{"compound": "ZrPbCu2Se4", "space_group": "Pm", "method": "PET-OMat-S (machine-learned potential)", "average volume per atom [Å^3/atom]": 23.2}
{"compound": "GaAgLa2", "space_group": "P4/mmm", "system": "at 6 GPa", "method": "DFT-PBEsol", "lattice constant a [Å]": 3.531, "c-axis length [Å]": 7.610, "ρ_calc [g/cc]": 7.972, "mean nearest-neighbor separation [Å]": 3.123, "mean La-site bond distance (CN = 14) [Å]": 3.346}
{"compound": "barium calcium tungstate", "space_group": "Fm-3m", "method": "HSE06@PBE", "calculated energy band gap [eV]": 4.61, "experiment": "Ba2CaWO6 (I4/m): optical gap 3.6 eV (at room temperature, from the onset of optical absorption)"}
{"compound": "NiPdSi2", "space_group": "Pmc21", "system": "under biaxial strain of -3% in the (100) plane", "method": "PET-OMat-S (machine-learned potential)", "average volume per atom [Å^3/atom]": 13.4}
{"compound": "ordered AlP0.5As0.5", "space_group": "P-4m2", "method": "DFT-PBE", "K0 [GPa]": 74}
{"compound": "NbHf2AlO8", "space_group": "I-4", "method": "DFT-PBEsol", "formation energy from the elements [eV per atom]": -3.19}
{"compound": "Ni2PdPtSi4", "space_group": "Pm", "system": "+1.5% axial strain along [010] at fixed cross-section", "method": "DFT-PBE", "mean nearest-neighbor separation [Å]": 2.372, "shortest Pd–neighbor distance in the first coordination shell [Å]": 2.364, "longest Pd–neighbour distance in the first coordination sphere [Å]": 2.843}
{"compound": "ZrTiS4", "space_group": "P4/nbm", "method": "GLLB-SC", "CBM effective mass [m₀]": 0.76}
{"compound": "MgCu2-type V2Zr", "method": "rVV10", "density of states within about 0.2 eV of the Fermi energy [states/eV per atom]": 2.021}
{"compound": "In6BP5As2", "space_group": "I4mm", "method": "LAK", "density of states within about 0.4 eV of the Fermi energy [states/eV per atom]": 0.304}
{"compound": "beta-cobalt aluminide", "method": "SevenNet-l3i5 (machine-learned potential)", "average volume per atom [Å^3/atom]": 11.6}
{"compound": "Zr2HfSe6", "space_group": "C2/m", "method": "PBE+D3(BJ)", "lattice constant a [Å]": 19.36, "cell length b [Å]": 3.739, "c-axis length [Å]": 6.049, "ρ_calc [g/cc]": 6.331, "mean nearest-neighbor separation [Å]": 2.674, "cell angle beta (conventional cell) [degrees]": 90.07}